tetragonal SiS2 by GGA-PBEsol (remark: without LO-TO splitting) => highest-frequency Γ mode without LO–TO splitting 542 cm-1 [lab value: SiS2 (bulk chain structure of edge-sharing tetrahedra, Ibam): highest zone-centre phonon = 630 cm⁻¹ (Raman)]
rhombohedral In4Se3S (R3m) by HSE06+D3(BJ) => bulk modulus B_0 33 GPa
hexagonal AlS (P63/mmc) by optPBE-vdW => minimum optical phonon frequency ω_min at the Γ point (imaginary modes negative) 18.52 cm-1
tetragonal SrCo2GeP (I4mm) by GGA-PBEsol => enthalpy of formation -0.69 eV/atom
wurtzite SiGe, under an applied pressure of 1.5 GPa by r²SCAN => lattice parameter a 3.881 Å, cell length c 6.415 Å, volumetric mass density 3.997 g cm⁻³, mean nearest-neighbour distance 2.382 Å, shortest Si nearest-neighbour distance 2.382 Å, first-shell Si bond distance (max.) 2.399 Å
scheelite-type ScVO4, +1.5% biaxial strain parallel to (001), zero out-of-plane strain by HSE => computed bandgap 4.08 eV [lab value: unstrained ScVO4 (I41/amd): optical gap = 3.49 eV (77 K, lowest band of the luminescence excitation spectrum)]
Ga2AlP3 (I-4m2) by r2SCAN0 => computed bandgap 3.07 eV
CsKSb2SSe3 (P1), -2.25% biaxial strain in the (001) plane by GGA-PBEsol => strain energy 2.179 meV per atom, average of the two in-plane principal stresses (tension taken as positive) -0.441 GPa